DFT results

In experiments on GaS (3-layer polytype, R-3m), the band gap is 2.55 eV (film, room-temperature photoluminescence). Calculations on gallium monosulfide (space group R-3m, no. 166) (under uniaxial strain of -1.2% in the [11-20] direction) with B3PW91 yield a computed minimum direct energy gap of 3.080 eV.
With r²SCAN, we obtain for Al₃Hf₂Zn₃ (space group Pmmm, no. 47) a cell volume per atom of 16 Å³ per atom.
With PBEsol, we obtain for BiSe₄Ta (space group Pnna, no. 52) a cell volume per atom of 26 Å³ per atom.
With r2SCAN+D3(BJ), we obtain for xenon (space group Im-3m, no. 229) (at 1.5 GPa) a cell volume per atom of 50 Å³ per atom.
With PBEsol+DMFT, we obtain for CoH₆Rb₃ (space group Fm-3m, no. 225) a max. long-lived d moment (PM state) of 0.000 μ_B and a max. d-shell μ_inst of 1.185 μ_B.
Calculations on CrMn₃Mo₄ (space group P4/mmm, no. 123) ((001)-plane biaxial strain: +2%) with PBEsol yield a cell volume per atom of 13 Å³ per atom.
With PBEsol+DMFT, we obtain for Mo₂S₈Sn (space group P-3m1, no. 164) a max. long-lived d moment (PM state) of 0.000 μ_B, a max. d-shell μ_inst of 1.731 μ_B and an effective mass enhancement of 1.009.
With r2SCAN+D3(BJ), we obtain for HfZr2Se6 (space group P-31c) a hole effective mass (harmonic mean over directions) of 0.539 m_0.
Calculations on C32H22CuN8O4S4 (space group P1) with HSE06+D3(BJ) (remark: doubtful) yield a hole effective mass (harmonic mean over directions) of 7.249 m_0.
With rVV10, we obtain for C₂H₆N₁₀S₂ (space group P-1, no. 2) (at 4.5 GPa) (remark: without LO-TO splitting) a highest Γ-point phonon frequency of 3068 cm⁻¹.
Calculations on CrVO4-type O₄PV (udud magnetic order) with HSE03 yield a computed bandgap of 3.0 eV.
Measurements on TaS2 (hexagonal) find a density of 6.86 g/cm³ (298 K). With r2SCAN+D3(BJ), we obtain for tantalum disulphide (space group P4₂/mnm, no. 136) an a-axis length of 5.976 Å, a cell parameter along the c axis of 3.343 Å, a theoretical density of 6.816 g cm⁻³, a mean nearest-neighbour distance of 2.411 Å and a shortest Ta–X distance (X any atom) of 2.411 Å.
With r²SCAN, we obtain for Ba2CuNi3P8 (space group P-4m2) (-1.2% uniaxial strain along [110]) an a-axis length of 6.519 Å, a cell parameter along the c axis of 5.837 Å, a theoretical density of 5.101 g cm⁻³, a mean nearest-neighbour distance of 2.362 Å, a shortest Cu–neighbor distance in the first coordination shell of 2.289 Å and a d_max from Cu to its first coordination shell of 2.289 Å.
With PBEsol, we obtain for Cu₃OPSe₃ (space group Cm, no. 8) an E_form of -0.3 eV atom⁻¹.
Calculations on A15 PtV₃ with LDA yield a mean density of states in a window of roughly ±0.2 eV centred on EF of 1.474 states/eV per atom.
With PBEsol, we obtain for Na₂PtS₂ (space group Immm, no. 71) (under uniaxial strain of +1.6% in the [010] direction) a hole effective mass (harmonic mean over directions) of 1.099 m_0, an E_strain of 0.924 meV/atom and a longitudinal stress in uniaxial tension (+) or compression (−) of 1.084 GPa.
Calculations on Ag₅Al₄Co (space group P4/mmm, no. 123) with PBEsol yield a mean density of states in a window of roughly ±0.2 eV centred on EF of 0.542 states/eV per atom, a spin polarization around the Fermi energy of -35.37 % and a largest local magnetic moment (spin contribution) of 1.369 μ_B.
Calculations on CsCu₂P (space group I4₁/amd, no. 141) (at 1 GPa) with WC yield a cell volume per atom of 28 Å³ per atom.
With HSE06, we obtain for Cd₂IrSr₂ (space group C2/m, no. 12) a mean density of states in a window of roughly ±0.2 eV centred on EF of 0.379 states/eV per atom.
Calculations on ScPb2TaO6 (space group P4/mbm) with PBEsol yield a relative energy vs. I4/m ordering of 14.59 meV/atom.
Calculations on Co₅Si₆ (space group Immm, no. 71) with r²SCAN yield a theoretical density of 6.377 g cm⁻³, a mean nearest-neighbour distance of 2.336 Å, an a-axis length of 3.883 Å, a length of lattice vector b of 5.399 Å, a cell parameter along the c axis of 11.51 Å and an average distance from the Si site to its first coordination shell of 2.537 Å.
With r²SCAN, we obtain for RbYIn2Br6 (space group R3) (+1.6% biaxial strain in the (10-10) plane) a cell volume per atom of 40 Å³ per atom.
Calculations on Ga₄GeO₁₄Si₃ (space group R-3m, no. 166) with HSE06 yield a strong-absorption onset (α = 10 μm⁻¹) of 5.771 eV, a reflectance at 589 nm of 9.349 %, an index of refraction at 589 nm of 1.881, a k at 589 nm of 0.000, an index of refraction at 193 nm of 2.164 and a k at 193 nm of 0.242.
Calculations on Cu₆Ti₅W (space group Cmmm, no. 65) with PET-OMat-S (machine-learned potential) yield a cell volume per atom of 14 Å³ per atom.